Al3PAsSb [Cm] | PBE+D3(BJ) (remark: doubtful: it includes the strain energy of another functional's geometry) | formation enthalpy -0.34 eV/atom
γ-Si3N4 [Fd-3m], +1.6% biaxial strain in the (110) plane, other dimensions held | BLYP | electron effective mass 0.39 m_e; vs experiment: Si3N4 (amorphous): electron mass = 0.5 m_e (film, approximate value)
Ru2Rh [Cmcm], under biaxial strain of -2% in the (100) plane | DFT-r2SCAN | length of lattice vector a 8.241 Å | length of lattice vector b 4.594 Å | unit-cell edge length c 4.201 Å | density ρ 12.74 g cm⁻³ | ⟨dNN⟩ 2.607 Å | minimum first-shell coordination distance d_min of Rh 2.614 Å
TiNiCo2Si2 [P21/c] | DFT (LDA) | electronic density of states near the Fermi level (within about 0.4 eV) 0.755 states/eV per atom
NaCuTiN2 [P-4m2] | PET-MAD-S 1.6 (machine-learned potential) | min. optical phonon freq. at Γ (imag. as negative) 87.38 cm^-1
B1 PbSe | rSCAN | arithmetic mean of the Voigt and Reuss shear moduli 29.73 GPa | Hill-averaged Young's modulus 74.81 GPa | elastic constant C11 128.2 GPa | elastic constant C12 13.26 GPa | elastic constant C44 18.50 GPa | polycrystalline Poisson's ratio ν (Hill average) 0.258; vs experiment: shear modulus = 25.4 GPa, Young's modulus = 64.8 GPa, C11 = 123.7 GPa (rock salt, 298 K), C12 = 19.3 GPa (rock salt, 298 K), C44 = 16.42 GPa (rock salt, 195.8 K), Poisson's ratio = 0.29 (300 K, from measured sound speeds, ultrasonic pulse-echo)
WNbS4 [P-6m2], fixed WReS4 cell | rev-vdW-DF2 | electronic density of states near the Fermi level (within about 0.2 eV) 0.417 states/eV per atom
MgCdZnO3 [Cm], +0.5% biaxial strain in the (001) plane | DFT-PBEsol | computed band gap 0.74 eV
ZrReFe [Amm2] | DFT-PBE | magnetic moment 0.58 μ_B/atom
PdAuSn8 [C222] | DFT (LDA) | formation enthalpy -0.20 eV/atom
Mn6PtNiN2 [P4/mmm] | DFT-PBEsol | average volume per atom 10.1 Å3/atom
CdFe2O4 [I41/amd], under biaxial strain of +2% in the (001) plane | DFT-PBE (remark: doubtful: so small a gap may close between the k-points) | computed band gap 0.09 eV; vs experiment: unstrained CdFe2O4 (Fd-3m): band gap = 2.3 eV
rock-salt AgCl, +3% biaxial strain in (110), no Poisson relaxation | vdW-DF | energy difference ΔE with respect to the unstrained lattice 9.188 meV atom⁻¹ | avg. in-plane stress (+ = tension) 1.869 GPa
antifluorite Li2Te [Fm-3m], at 1 GPa | DFT-PBE | harmonic average of the effective mass of holes over crystal directions 0.457 m_e
Li2BiNbO6 [Fm-3m] | DFT-PBEsol | electron effective mass 0.27 m_e
HfZrN [Cmmm], [010] axis strained uniaxially by -1% | DFT-PBEsol | electronic density of states near the Fermi level (within about 0.2 eV) 0.459 states/eV per atom | energy difference ΔE with respect to the unstrained lattice 1.534 meV atom⁻¹ | axial stress under uniaxial loading (tensile positive) -3.222 GPa
Ga3AlN3Sb [Pmm2] | DFT-r2SCAN | average volume per atom 15.8 Å3/atom
CsKSnF6 [P3m1] | DFT-PBEsol | average volume per atom 17.5 Å3/atom
PdNiGe4 [R-3m] | WC (remark: doubtful: it includes the strain energy of another functional's geometry) | formation enthalpy -0.23 eV/atom
8H-SiC, +2% biaxial strain in (0001), no Poisson relaxation | DFT-PBEsol | ⟨dNN⟩ 1.900 Å | minimum first-shell coordination distance d_min of Si 1.898 Å | largest Si–ligand distance in the first coordination shell 1.919 Å
ZnSiN2 [P3m1], +1.2% biaxial strain in the (0001) plane | GW (G0W0@PBE) | computed direct band gap 1.595 eV
GeSi2N4 [P21/m], under biaxial strain of +1% in the (001) plane | GFN1-xTB (tight binding) | average volume per atom 12.0 Å3/atom
ThSb2 [P4/nmm] | PET-OMat-S (machine-learned potential) (remark: without LO-TO splitting) | top zone-centre optical mode 134 cm^-1
ZnV2O6 [C2/m], +2.4% biaxial strain in the (100) plane | SevenNet-0 (machine-learned potential) | average volume per atom 13.9 Å3/atom; vs experiment: unstrained ZnV2O6 (C2): volume = 11.07 Å³/atom (diffraction)